First-principles data

Q: What does GGA-PBEsol give for Co5PdNi4 (P3m1)?
A: The lattice constant a is 2.503 Å, the lattice constant c is 20.09 Å, the density is 9.688 g/cm³, the mean distance to the nearest neighbour is 2.433 Å, the shortest distance from Ni to its first shell of neighbours is 2.419 Å and the longest distance from Ni to its first shell of neighbours is 2.648 Å.

Task: estimate the GGA-PBEsol result for Co$_4$Fe$_2$InSi (R$\bar{3}$m).
Answer: magnetic moment 1.29 μB/atom

Q: What does GGA-PBE give for O$_8$SiSn$_6$ (P6$_3$mc)?
A: The volume is 19.1 Å³/atom.
When it is measured, the volume is 18.77 Å³/atom (diffraction).

Task: estimate the GGA-PBEsol result for BiRuTi2O6 (R3) (at 5 GPa).
Answer: density of states within about 0.2 eV of the Fermi level 0.322 states/eV per atom

Q: What does CHGNet 0.3.0+D3(BJ) (machine-learned potential) give for NbO$_5$Ta (Pm) (-1.5% uniaxial deformation along [001])?
A: The volume is 14.1 Å³/atom.

Q: What does SevenNet-l3i5 (machine-learned potential) give for O$_8$TiZr$_3$ (I$\bar{4}$2m) (under biaxial strain of +2% in the (110) plane, other dimensions fixed)?
A: The energy relative to the unstrained cell is 9.169 meV/atom and the mean in-plane stress, positive in tension is 6.083 GPa.

Q: What does MACE-MPA-0 (machine-learned potential) give for CoSb$_3$Sc$_5$ (P6$_3$/mcm)?
A: The volume is 21.3 Å³/atom.

Q: What does r²SCAN give for CdHgSTe (Pmm2)?
A: The volume is 30.4 Å³/atom.

Task: estimate the GGA-PBEsol result for GeN$_4$SiZn$_2$ (Pc) ((001) in-plane biaxial strain of +2%).
Answer: lattice constant a 5.212 Å, lattice constant b 5.449 Å, lattice constant c 8.122 Å, density 5.387 g/cm³, mean distance to the nearest neighbour 1.843 Å and shortest distance from Zn to its first shell of neighbours 2.023 Å

Q: What does GGA-PBE give for HfO$_6$Pb$_2$Ti (P4mm) (remark: doubtful)?
A: The electron effective mass is 1.03 m_e.

Q: What does EAM (force field) give for NiPd (P$\bar{6}$m2)?
A: The elastic constant C44 is 34.74 GPa, the Poisson's ratio (Hill average) is 0.363, the longitudinal speed of sound in a polycrystal is 4.541 km/s, the transverse speed of sound in a polycrystal is 2.103 km/s and the elastic Debye temperature is 298.0 K.

Q: What does LDA (VWN) give for 3R-AgInO$_2$ (remark: doubtful: the gap is so narrow that the bands may be crossed or inverted)?
A: The calculated smallest direct gap is 0.809 eV.
In experiments on it, the smallest direct gap is 3.0 eV (3-layer polytype, powder, diffuse reflectance).

Q: What does PW91 give for FeMnPt$_2$ (Pmmm) (remark: not the ground state)?
A: The calculated band gap is 0.00 eV.

Task: estimate the r2SCAN+D3(BJ) result for Sn5MgO6 (P4mm) (+2.25% biaxial strain in the (001) plane, other dimensions held).
Answer: calculated band gap 0.98 eV

Task: estimate the GGA-PBE result for Mn3Fe3Ge2 (P-6m2) (-4.5% uniaxial strain along [0001]).
Answer: density of states within about 0.2 eV of the Fermi level 0.674 states/eV per atom, spin polarisation near the Fermi level 21.23 % and largest spin moment on one atom 1.919 μB

Q: What does GGA-PBEsol give for fluoroperovskite CaCsF$_3$?
A: The density is 4.201 g/cm³, the mean distance to the nearest neighbour is 2.434 Å, the lattice constant a is 4.497 Å and the mean distance from the Ca site to its 6 nearest neighbours is 2.248 Å.
Experimentally, it has a = 4.522 Å (perovskite, cubic or pseudocubic perovskite cell).